Simulation summary

compound	space group	system	theory	remark	result	experiment
orthorhombic Al2PNbO8	Cmmm	-	SevenNet-l3i5 (machine-learned potential)	without LO-TO splitting	highest zone-center phonon frequency 885 cm-1	-
tetragonal V7Pt intermetallic	I4/mmm	-	r2SCAN	without LO-TO splitting	highest zone-center phonon frequency 322 cm-1	-
orthorhombic Sr2YScNi4Zn2	C222	cell parameters taken from Sr2YScPt4Zn2	PBEsol	-	density of states within about 0.2 eV of the Fermi level 0.626 states/eV per atom	-
rhombohedral scandium indium gallium nitride (ScIn2GaN4)	R3m	-	PBEsol	-	volume 11.4 Å³/atom	-
D022 VPt3	I4/mmm	+3% equibiaxial strain in (100), other strain components zero	PBEsol	-	net magnetic moment 0.16 μB/atom	unstrained VPt3 (I4/mmm): saturation moment per atom = 0.025 μB (4.2 K, high-field magnetization to 150 kOe)
cubic VAu7 intermetallic	Fm-3m	-	r2SCAN	-	calculated band gap 0.00 eV	-
PtPd3	I4/mmm	-	LDA (VWN)	-	calculated band gap 0.00 eV	-
Cs4TeSe	P4/mmm	-	PBEsol+D3(BJ)-ATM	without LO-TO splitting	highest zone-center phonon frequency 101 cm-1	-
monoclinic mercury thallium lead bromide (HgTl2PbBr4)	C2/m	-2.25% isotropic strain within the (010) plane	PBEsol	-	volume 31.7 Å³/atom	-
orthorhombic ordered Sc0.8Ga0.2N	Immm	-	OFR2	-	mean electron effective mass 0.30 m_e	-
rhombohedral Tl2Ga2S3Se	R3m	-	SevenNet-l3i5+D3(BJ) (machine-learned potential)	without LO-TO splitting	highest zone-center phonon frequency 286 cm-1	-
monoclinic Cu2HgSiSeTe3	Cm	under uniaxial strain of -3.6% in the [100] direction	r2SCAN	-	energy relative to the unstrained cell 6.868 meV/atom; uniaxial stress, positive in tension -2.317 GPa	-
LaTiPt2Zn	I-4m2	+0.75% biaxial strain in the (100) plane	r2SCAN	-	density of states within about 0.2 eV of the Fermi level 0.998 states/eV per atom; energy relative to the unstrained cell 0.285 meV/atom; mean in-plane stress, positive in tension 0.429 GPa	-
gahnite (ZnAl2O4)	-	under uniaxial strain of -1.5% in the [111] direction	r2SCAN+D3(BJ)	without LO-TO splitting	highest zone-center phonon frequency 798 cm-1	unstrained ZnAl2O4 (Fd-3m): highest zone-centre phonon = 758 cm⁻¹ (single crystal, Raman)
orthorhombic BeZn3SeTe2S	Pmm2	-	HSE06	-	bulk modulus 60 GPa	-
monoclinic BaCaH2O2At2	Cm	-	HSE03	-	hole mass (harmonic mean over directions) 0.881 m_e; shear modulus (Hill average) 6.31 GPa; Young's modulus (Hill average) 17.25 GPa; highest zone-centre vibration of the computed cell 3810 cm⁻¹; energy of mixing from CaHOAt and BaHOAt in the C2/m structure 14.04 meV/atom; Poisson's ratio (Hill average) 0.367	-